rVV10 predicts that Sn₃Ge (I4̄2d) has a mean density of states in a window of roughly ±0.2 eV centred on E_F of 0.542 states/eV per atom.
DFT (r2SCAN) gives RuZr₆O (P1̄) an enthalpy of formation of -0.90 eV/atom.
DFT (PBEsol) predicts that CuY₂O₄ (I4/mmm) has a V/N of 12.1 A^3/atom.
DFT (r2SCAN) gives rutile MgF₂ (P4₂/mnm) (-3% biaxial strain in the (001) plane) a V/N of 10.3 A^3/atom. Measurements on unstrained MgF2 (P42/mnm) find a volume of 10.73 Å³/atom (diffraction).
hybrid DFT (HSE06) predicts that ZrTi2Pt3Si3 (P3m1) (-1% biaxial strain in the (0001) plane) (remark: doubtful: the result may have an error that comes from the set-up or the analysis) has an effective mass of electrons of 0.72 m₀.
hybrid DFT (HSE06) gives LaInGe₂O₇ (C2/m) a calculated VBM–CBM gap of 4.59 eV.
hybrid DFT (HSE06) predicts that Cd₄Hg₂S₃Se₃ (P3m1) (+1.6% biaxial strain in the (0001) plane) has a length of lattice vector a of 4.334 Å, a unit-cell edge length c of 20.61 Å, a density ρ of 5.864 g cm⁻³, an average nearest-neighbor distance ⟨d_NN⟩ of 2.600 Å, a distance from sulfur to the closest atom in its first coordination shell of 2.557 Å and a maximum distance from S to its first-shell neighbors of 2.614 Å.
optPBE-vdW predicts that RhCu₄ (I4/m) has an enthalpy of formation of 0.02 eV/atom.